DFT results

Q: What does r²SCAN linear response, mean field give for MnAgTe2 (I-42d) (transition: Curie)?
A: The mean-field Curie temperature by linear response is 620 K.

Task: estimate the r2SCAN meta-GGA result for Ni3Li2O5 (C2/m).
Answer: density 5.25 g/cm³ and cohesive energy 4.61 eV/atom

Q: What does optB86b-vdW give for dicesium telluride (Cs2Te) (Fm-3m)?
A: The computed band gap is 1.74 eV.
Experiment gives Cs2Te (Pnma) a band gap of 3.2 eV (p-type).

Q: What does r2SCAN meta-GGA give for PtLi (Fd-3m)?
A: The computed band gap is 0.00 eV.

Q: What does a learned potential give for WFeHg2O6 (P1)?
A: The height above the crystal of the lowest other structure that a search finds, as a learned potential alone relaxes both is 29 meV per atom.

Q: What does r2SCAN meta-GGA give for PdMn2LiN (P4/mmm)?
A: The energy of formation is -0.57 eV/atom.

Q: What does r²SCAN+rVV10 give for K2SbAs3Te2 (P21/m)?
A: The net moment is 0.00 μB/atom.

Task: estimate the r²SCAN+rVV10 result for HgHf4F2 (P-3m1).
Answer: volume 18.3 Å³/atom

Q: What does GGA-PBE give for tantalum orthoborate (TaBO4) (I41/a)?
A: The volume is 8.3 Å³/atom.
When TaBO4 (I41/amd) is measured, the volume is 8.82 Å³/atom (diffraction).

Task: estimate the r2SCAN meta-GGA result for Be2NiCo (F-43m).
Answer: density 5.98 g/cm³, energy above competing phases 270 meV/atom, cohesive energy 4.33 eV/atom and states at Fermi level 0.81 per eV per atom

Q: What does r2SCAN meta-GGA give for Ir2GdGeSi (I4mm)?
A: The largest atomic moment is 7.11 μB, the magnetisation is 0.00 T, the size of the spin polarisation at Fermi level is 0.0 % and the lead of parallel spins over the best other order is -25 meV per magnetic atom.

Q: What does r2SCAN meta-GGA give for V2BaN4 (I-4)?
A: The net moment is 0.00 μB/atom.